CaY2HfSe6 (C2/m) (no spin) was studied in r2SCAN+rVV10, where its volume equals 28.0 Å³ per atom.
Zr9Ta7N24 (R3) was studied in DFT-r2SCAN, where its volume equals 12.4 Å³ per atom.
Ti2Ta2C2Sb (P63/mmc) was studied in DFT-r2SCAN, where its computed band gap equals 0.00 eV.
La2MgSi2 (Immm) was studied in DFT-r2SCAN, where its net moment equals 0.28 μB per atom.
Within RPBE, Co2CuIn7(101) (I4/mmm) (slab: large) (remark: relaxed again to a volume 8% larger than its try's) is found to have an adsorption energy of H by RPBE of -0.15 eV, an adsorption energy of CO by RPBE of -1.93 eV and an adsorption energy of H less that of CO by RPBE of 1.78 eV.
LiYS2 (Pmmn) was studied in r2SCAN+rVV10, where its energy of formation equals -2.12 eV per atom.
Be4ZrN4 (Pnma) was studied in DFT-r2SCAN, where its volume equals 8.7 Å³ per atom.
As measured, CuScS2 (P3m1) has a band gap of 1.8 eV (optical absorption). Within DFT-r2SCAN, CuScS2 (C2/m) is found to have a computed band gap of 1.20 eV.
rubidium dititanate (C2/m) was studied in DFT-r2SCAN, where its electron self-trapping energy equals 0.47 eV, its depth of the self-trapped electron's level equals 1.53 eV and its depth of the level of an electron self-trapped on Ti equals 1.53 eV.
Interstitial Ag (Ag_{i}) in Zn6Ga5SbSe16 (P-4) was studied in r2SCAN+rVV10, where its volume that one added Ag atom takes up equals 29.8 Å³ and its change of the cell's net moment with one Ag atom added equals 0.86 μB.
Within DFT-r2SCAN, CrO(PO4) (P4/n) (remark: the magnetic order is undecided) is found to have a largest atomic moment of 0.79 μB, a magnetisation of 0.14 T and a lead of parallel spins over the best other order of 0.0 meV per magnetic atom.
Within DFT-r2SCAN, Li12Mg3Zr6N14 (P-3) is found to have a net moment of 0.00 μB per atom.
Se5S (C2) was studied in r2SCAN+rVV10, where its shear modulus equals 11 GPa and its Young's modulus equals 27 GPa.
A neutral Zn vacancy in Mg9Zn3GeSe13 (R3) (Zn-rich) was studied in DFT-r2SCAN, where its defect formation energy equals 2.00 eV.
Within DFT-r2SCAN, Au4HgSb12(211) (Im-3) is found to have a surface energy of 0.43 J/m².
Al2AsP (Pna21) was studied in r2SCAN+rVV10, where its net moment equals 0.00 μB per atom.